DFT (PBE) gives Tl3CrCl5 (thallium chromium chloride) in I4/mcm a net magnetic moment μ of 0.00 Bohr magnetons per atom.
r2SCAN meta-GGA gives Ba2Ca3Si7 in P-62m a net magnetic moment μ of 0.00 Bohr magnetons per atom.
r2SCAN meta-GGA predicts that TiNi6Al intermetallic in P4/mmm (remark: the magnetic order is undecided) has a max. atomic moment of 0.14 μ_B, a magnetisation μ0M of 0.08 T, an abs(P(EF)) of 70 % and an energy gain of the FM state over the most stable alternative spin configuration of 2 meV per magnetic atom.
r2SCAN meta-GGA predicts that TlAgCuO4 (thallium silver copper oxide) in C2/c has a net magnetic moment μ of 0.00 Bohr magnetons per atom.
r2SCAN meta-GGA gives Ti2Ta3C3N2 in I4/mmm a mean atomic volume of 10.5 Å³ per atom.
PBEsol, harmonic gives CsLiAu2S2 (cesium lithium gold sulfide) in Cmme a softest optical mode frequency at q = 0 in GGA-PBEsol (negative if unstable) of 27 cm^-1, a GGA-PBEsol frequency of the top Gamma-point phonon excluding the LO shift of 349 cm^-1, a lowest cell-doubling zone-boundary phonon frequency from PBEsol (imaginary frequencies given as negative) of 13 cm^-1, a largest imaginary phonon frequency from PBEsol (shown as negative, 0 if none) of 0 cm^-1, a maximum phonon frequency (PBEsol) of 361 cm^-1 and a mean vibrational frequency calculated with the PBEsol functional of 156 cm^-1.
PBEsol+DMFT at 600 K with a fixed double counting predicts that ScCrFeSi2 (scandium chromium iron silicide) in Pbcm has a spectral weight on magnetic ions normalised to the total at the poorer edge of the DMFT energy gap, assigned 0 if there is no gap or a broad band sets it of 0.0 %.
r2SCAN+rVV10 gives CoFeCl4 (cobalt iron chloride) in Imma (remark: the magnetic order is undecided) a max. atomic moment of 3.57 μ_B.
r2SCAN meta-GGA gives NiAuIn2 intermetallic in P-3m1 a net magnetic moment μ of 0.00 Bohr magnetons per atom.
r2SCAN meta-GGA predicts that Ba2Ni3Pd12Ag2 intermetallic in R-3m has an E_form of -0.21 eV atom⁻¹.
PBEsol+U+V (U and V by linear response) gives Cs2Co2O5 (cesium cobalt oxide) in C2/c (element: Co) a largest atomic magnetic moment from PBEsol+U+V of 2.71 μ_B.
r2SCAN+rVV10 predicts that Rb2NiF6 in Fm-3m has a crystal density of 4.00 g/cm^3, a formation energy with respect to competing phases of -113 meV per atom and an energy of cohesion of 3.85 eV atom⁻¹.
r2SCAN meta-GGA gives VMnCo2 intermetallic in Fm-3m a crystal density of 7.82 g/cm^3, an energy of cohesion of 4.55 eV atom⁻¹ and an electronic density of states at the Fermi level N(EF) of 0.656 per eV per atom.
HSE06 hybrid DFT predicts that BeFeN2 (beryllium iron nitride) in Pna21 has a calculated energy band gap of 0.00 eV.
r2SCAN meta-GGA predicts that NaRa2IO6 in Fm-3m has a crystal density of 7.56 g/cm^3 and an energy of cohesion of 4.17 eV atom⁻¹.
PBE+U predicts that V2O3F in Amm2 has a max. atomic moment of 1.49 μ_B, a magnetisation μ0M of 0.53 T and an energy gain of the FM state over the most stable alternative spin configuration of 10 meV per magnetic atom.
r2SCAN meta-GGA predicts that YMn4Al8 in I4/mmm has a net magnetic moment μ of 0.00 Bohr magnetons per atom.
r2SCAN meta-GGA gives MgZn2Sb2 (magnesium zinc antimonide) in P-3m1 (spin-unpolarized) a mean atomic volume of 23.4 Å³ per atom.
DFT (PBE) gives LiGaGe in P63mc a mean atomic volume of 17.7 Å³ per atom. Measurements on LiGaGe (P63mc) find a volume of 17.07 Å³/atom (diffraction).
r2SCAN meta-GGA predicts that Li4PbO4 in Cmcm has a G-modulus of 41 GPa and a Young's modulus of 104 GPa.
r2SCAN+rVV10 predicts that Pb2PtI6 (lead platinum iodide) in P21/c has a crystal density of 6.51 g/cm^3 and an energy of cohesion of 2.85 eV atom⁻¹.
r2SCAN+U predicts that CdMn2O3 (cadmium manganese oxide) in Cmc21 has a max. atomic moment of 4.01 μ_B, a magnetisation μ0M of 0.00 T and an energy gain of the FM state over the most stable alternative spin configuration of -76 meV per magnetic atom.
r2SCAN meta-GGA gives CuBeP (copper beryllium phosphide) in P4/nmm (spin-unpolarized) a K0 of 122 GPa.
r2SCAN meta-GGA gives Li2NbVO4 (lithium niobium vanadium oxide) in P63/mmc a crystal density of 5.02 g/cm^3 and an energy of cohesion of 5.78 eV atom⁻¹.
RPBE predicts that ZnSiO3 in Cmme (compare: mixture) has a GGA-RPBE energy gap of 3.50 eV.
r2SCAN+U predicts that BaYMn2O5 (barium yttrium manganese oxide) in P4/nmm has a crystal density of 5.86 g/cm^3 and an electronic density of states at the Fermi level N(EF) of 0.07 per eV per atom.
r2SCAN+U+rVV10 predicts that WOCl3 in C2 has a mean atomic volume of 25.3 Å³ per atom.
HSE06 hybrid DFT gives Rb3BP2 in C2/c a calculated energy band gap of 2.25 eV.
r2SCAN+rVV10 gives Ta6C3O in R-3m a net magnetic moment μ of 0.00 Bohr magnetons per atom.
r2SCAN+U gives MnOF2 in I4/mcm a mean atomic volume of 12.9 Å³ per atom.
HSE06 hybrid DFT predicts that LiLuI4 (lithium lutetium iodide) in P2/c has a calculated energy band gap of 3.80 eV.
HSE06 hybrid DFT gives KAcSn2O6 in P4/mmm a calculated energy band gap of 3.07 eV.